DFT results

Within r²SCAN, Ag2HgSiS2Se2 (No. 5) is found to have a min. optical phonon freq. at Γ (imag. as negative) of 22.81 cm^-1.
In the lab, FeAl (Pm-3m) shows a volume of 12.32 Å³/atom (diffraction). CsCl-type iron monoaluminide was studied in OFR2, where its volume equals 11 A^3/atom.
ZnGa2STe2Se (No. 1) (biaxial ε∥ = -0.8%, (100) plane) was studied in r²SCAN, where its energy relative to the unstrained structure equals 0.827 meV per atom and its half-trace of the in-plane stress tensor (compression negative) equals -0.629 GPa.
AgIn2AsS2 (No. 119) was studied in SOGGA11, where its conduction-band effective mass equals 0.11 mₑ.
Within OFR2, Fe2Co (I4/mmm) (at 16 GPa) is found to have a D(E) averaged from about 0.2 eV below to about 0.2 eV above EF of 0.472 states/eV per atom, an average vF of 4.794 10⁵ m/s, a degree of spin polarisation around EF of -44.71 % and a highest spin magnetic moment among all atomic sites of 2.609 μB.
Experimentally, ZrTe (P-6m2) has a volume of 23.63 Å³/atom (diffraction). Within HSE06+D3(BJ), ZrTe (P4/nmm) is found to have a volume of 23 A^3/atom.
Within LDA, SrSb2SnO6 (No. 146) is found to have a calculated band gap Eg of 2.8 eV.
Within DSH, ordered ZnS0.6Te0.4 (No. 5) (uniaxially strained by -3% along [010]) is found to have a calculated lowest direct band-gap energy E_dir of 2.942 eV.
Within PBEsol, Ba3BeN2O (P4/mmm) is found to have a directionally averaged hole effective mass (harmonic mean) of 0.825 mₑ, an isotropic shear modulus μ (Hill approximation) of 19.77 GPa, a modulus of elasticity (Hill average) of 54.20 GPa, a C11 of 112.6 GPa and a C12 of 41.84 GPa.
Ga6AlN7 (No. 119) was studied in PET-OMat-S (machine-learned potential), where its volume equals 12 A^3/atom.
La2ScAg (P4mm) was studied in PET-OMat-S (machine-learned potential), where its bulk modulus B equals 34 GPa.
Y2H2SeS3 (Pm) (-1.5% uniaxial strain along [010]) was studied in HSE06+D3(BJ), where its volume equals 21 A^3/atom.
Pt3Mg2Cu (P-3m1) was studied in PBEsol, where its calculated band gap Eg equals 0.0 eV.
LiHg2BSe4 (No. 82) was studied in PBEsol, where its min. optical phonon freq. at Γ (imag. as negative) equals 28.05 cm^-1.
LaAl2Si2 (No. 164) was studied in r²SCAN, where its D(E) averaged from about 0.2 eV below to about 0.2 eV above EF equals 0.363 states/eV per atom.
Sr2AgGa (No. 123) was studied in MS2 (remark: doubtful), where its D(E) averaged from about 0.2 eV below to about 0.2 eV above EF equals 0.690 states/eV per atom and its average vF equals 4.293 10⁵ m/s.